Calculated properties

Within PBEsol, Cu6SnMoS8 [Pm] (-0.5% biaxial strain in the (001) plane) is found to have a maximum first-shell Sn–neighbour separation r_max of 2.424 Å and an ε⊥ (normal to the (001) plane) of 0.584 %. diiron trisulfide [R-3c] was studied in PBE, where its volume equals 14 A^3/atom. Within PBE, Sr2ZrSnO6 [Fm-3m] is found to have a volume of 14 A^3/atom. Within RPBE, TiTa3NbC5 [R3m] (-1% uniaxial strain along [0001]) is found to have a density of states within about 0.2 eV of the Fermi energy of 0.285 states/eV per atom. Within PBE, CoNiSi4 [P4/mmm] (+3% biaxial strain in the (001) plane, other dimensions held) is found to have a density of states within about 0.2 eV of the Fermi energy of 0.203 states/eV per atom. Within PBE, Mg2PdZn [P4/mmm] (-1% uniaxial strain along [110]) is found to have a density of states within about 0.2 eV of the Fermi energy of 0.300 states/eV per atom, a total energy per atom referenced to zero strain of 0.506 meV atom⁻¹ and a uniaxial stress σ (positive in tension) of -1.188 GPa. Ba4PbTi5O15 [P4/mmm] (-0.5% uniaxial strain along [110]) was studied in MACE-MPA-0 (machine-learned potential), where its total energy per atom referenced to zero strain equals 0.267 meV atom⁻¹ and its uniaxial stress σ (positive in tension) equals -1.324 GPa. Within PBEsol, ZrO2 [Pca21] (-1.5% biaxial strain in the (001) plane, other dimensions held) is found to have an average nearest-neighbor distance of 2.052 Å, a shortest Zr nearest-neighbour distance of 2.021 Å and a maximum first-shell Zr–neighbour separation r_max of 2.219 Å. SnTiO2S [P4/mmm] was studied in PBE, where its density of states within about 0.2 eV of the Fermi energy equals 0.080 states/eV per atom. Within r2SCAN, Ga2PSb [R3m] (-3% biaxial strain in the (0001) plane) is found to have an ε⊥ (normal to the (0001) plane) of 1.359 %. Na2SeO [P31m] was studied in PBEsol (remark: without LO-TO splitting), where its maximum zone-center phonon frequency (no LO-TO splitting) equals 573 1/cm. protactinium mononitride [P63/mmc] was studied in r2SCAN, where its heat of formation equals -1.3 eV per atom. Li3SrAlTe4 [P-43m] (-2% biaxial strain in the (001) plane) was studied in r2SCAN, where its hole effective mass (harmonic mean over directions) equals 0.786 m_e. TaNbCN [P3m1] (at 5 GPa) was studied in PBEsol, where its length of lattice vector a equals 2.993 Å, its lattice parameter c equals 5.417 Å, its density ρ equals 11.85 g/cc, its average nearest-neighbor distance equals 2.187 Å, its shortest C nearest-neighbour distance equals 2.180 Å and its maximum first-shell C–neighbour separation r_max equals 2.180 Å. Within PBE, Ba2HfSi2O8 [P4bm] is found to have an electron band mass of 0.48 m_e. Li3Al2 [R-3m] (+2% biaxial strain in the (0001) plane) was studied in PBE, where its volume equals 17 A^3/atom. Within MACE-MPA-0 (machine-learned potential), ScInAlN3 [P3m1] is found to have a C44 of 99.25 GPa, a Poisson's ratio (Hill) of 0.273, a longitudinal sound velocity vl (polycrystalline) of 7.803 km s⁻¹, an isotropic aggregate VS of 4.357 km s⁻¹ and a θD^el of 649.7 K. KLaTi2O6 [Fm-3m] was studied in RPBE (remark: doubtful: it includes the strain energy of another functional's geometry), where its E − E(P4/mmm order, 33% unlike pairs) equals 55.84 meV atom⁻¹. Within PBE, aluminium antimonide (+1.5% biaxial strain in the (111) plane) is found to have a volume of 31 A^3/atom. Experiment gives unstrained AlSb (F-43m) a volume of 28.86 Å³/atom (diffraction). In4PAsSb2 [R3m] (-1.5% biaxial strain in the (0001) plane) was studied in PBE, where its ε⊥ (normal to the (0001) plane) equals 0.856 %. Within revPBE+D3, NaAlAsI [Fmmm] (-0.5% biaxial strain in the (010) plane) is found to have a computed band gap of 1.3 eV. Within PBEsol, GaHfP2F [P-6m2] is found to have a density ρ of 5.877 g/cc, an average nearest-neighbor distance of 2.324 Å, a length of lattice vector a of 3.797 Å, a lattice parameter c of 7.448 Å and an average first-shell bond length around the P site of 2.314 Å. AgGaSeTe [Cm] (-2.4% uniaxial strain along [001], other dimensions held) was studied in r2SCAN, where its average nearest-neighbor distance equals 2.628 Å, its shortest Te nearest-neighbour distance equals 2.775 Å and its maximum first-shell Te–neighbour separation r_max equals 3.239 Å. Ca3FeCu2Pb3 [Imm2] was studied in PBE, where its heat of formation equals -0.2 eV per atom.